DFT results

Task: estimate the PBEsol result for Ca$_2$SnTe$_3$ (Immm) (-2% uniaxial strain along [010]) (remark: without LO-TO splitting).
Answer: highest zone-center phonon 194 cm⁻¹

Task: estimate the r²SCAN result for KGeSb (P3m1) (remark: without LO-TO splitting).
Answer: highest zone-center phonon 219 cm⁻¹

Task: estimate the PET-OMAD-S (machine-learned potential) result for YScCTe (P-6m2) (remark: without LO-TO splitting).
Answer: highest zone-center phonon 467 cm⁻¹

Task: estimate the PET-OMAD-S (machine-learned potential) result for ordered Hf$_{0.25}$Zr$_{0.75}$Ga (Cm) (remark: without LO-TO splitting).
Answer: highest zone-center phonon 249 cm⁻¹

In the lab, unstrained KNbO3 (orthorhombic perovskite, Amm2) shows a highest zone-centre phonon of 600 cm⁻¹ (ceramic, 300 K, Raman).
Q: What does r²SCAN+D3(BJ)-ATM give for orthorhombic KNbO$_3$ (+1.6% biaxial strain in the (010) plane) (remark: without LO-TO splitting)?
A: The highest zone-center phonon is 607 cm⁻¹.

Q: What does PBEsol give for Mo$_3$Rh$_2$Co (P$\bar{6}$m2) (at 4 GPa) (remark: without LO-TO splitting)?
A: The highest zone-center phonon is 251 cm⁻¹.

Task: estimate the PET-OMAD-S (machine-learned potential) result for Hg4ZnS5 (I-4m2) (+1% uniaxial strain along [100]) (remark: without LO-TO splitting).
Answer: highest zone-center phonon 279 cm⁻¹

Task: estimate the PBEsol result for AgBiO$_2$ (C2/m) (remark: without LO-TO splitting).
Answer: highest zone-center phonon 579 cm⁻¹

Task: estimate the PBEsol result for In$_7$Sn$_2$ (P$\bar{3}$1m) (+0.8% biaxial strain in the (11-20) plane) (remark: without LO-TO splitting).
Answer: highest zone-center phonon 101 cm⁻¹

Task: estimate the r²SCAN+D3(BJ) result for SnPt$_2$S$_4$Se$_2$ (P3m1) (-3% uniaxial strain along [1-100]) (remark: without LO-TO splitting).
Answer: highest zone-center phonon 352 cm⁻¹

Task: estimate the HSE06 result for BaAlP$_2$O$_8$ (P$\bar{3}$m1) (remark: without LO-TO splitting).
Answer: highest zone-center phonon 1093 cm⁻¹

Q: What does PET-OMAD-S (machine-learned potential) give for Li$_4$BaAs$_2$ (R$\bar{3}$m) (remark: without LO-TO splitting)?
A: The highest zone-center phonon is 400 cm⁻¹.

Q: What does MACE-MPA-0 (machine-learned potential) give for CdSc$_2$ZrO (P4/mmm) (on the lattice of MgSc2ZrO) (remark: without LO-TO splitting)?
A: The highest zone-center phonon is 365 cm⁻¹.

Task: estimate the PET-MAD-S 1.6 (machine-learned potential) result for ordered In$_{0.5}$Al$_{0.5}$S (C2/c) (remark: without LO-TO splitting).
Answer: highest zone-center phonon 508 cm⁻¹

Task: estimate the PET-MAD-S 1.6 (machine-learned potential) result for AlScIrPt (F-43m) (remark: without LO-TO splitting).
Answer: highest zone-center phonon 295 cm⁻¹

Task: estimate the PBEsol result for Pt$_3$RhCu$_2$Al$_6$ (I4mm) (-1% biaxial strain in the (001) plane) (remark: without LO-TO splitting).
Answer: highest zone-center phonon 341 cm⁻¹

Q: What does PBEsol give for Cu$_2$HfP$_2$ (P$\bar{3}$m1) (at 2 GPa) (remark: without LO-TO splitting)?
A: The highest zone-center phonon is 364 cm⁻¹.

Task: estimate the rigid-ion Morse (force field) result for Al$_2$ZrO$_5$ (Cmcm) (remark: without LO-TO splitting).
Answer: highest zone-center phonon 1025 cm⁻¹

Task: estimate the SevenNet-0 (machine-learned potential) result for Pd$_4$AuSn (C2/m) (+0.75% uniaxial strain along [001]) (remark: without LO-TO splitting).
Answer: highest zone-center phonon 156 cm⁻¹

Q: What does HSE06 give for Hf$_4$RhZn (P4/mmm) (+2% biaxial strain in the (001) plane) (remark: without LO-TO splitting)?
A: The highest zone-center phonon is 174 cm⁻¹.

Q: What does HSE06 give for PbGe5 (P-4m2) (remark: without LO-TO splitting)?
A: The highest zone-center phonon is 279 cm⁻¹.

In experiments on BN (P63/mmc), the highest zone-centre phonon is 1367 cm⁻¹ (hexagonal, AA' stacking, infrared spectroscopy).
Task: estimate the r²SCAN+rVV10 result for hexagonal BN (remark: without LO-TO splitting).
Answer: highest zone-center phonon 1362 cm⁻¹

Task: estimate the HISS result for TiNi$_2$ (Cmcm) (remark: doubtful; without LO-TO splitting).
Answer: highest zone-center phonon 310 cm⁻¹

Task: estimate the SevenNet-l3i5 (machine-learned potential) result for NiNb (P21/m) (on the lattice of NiHf) (remark: doubtful; without LO-TO splitting).
Answer: highest zone-center phonon 204 cm⁻¹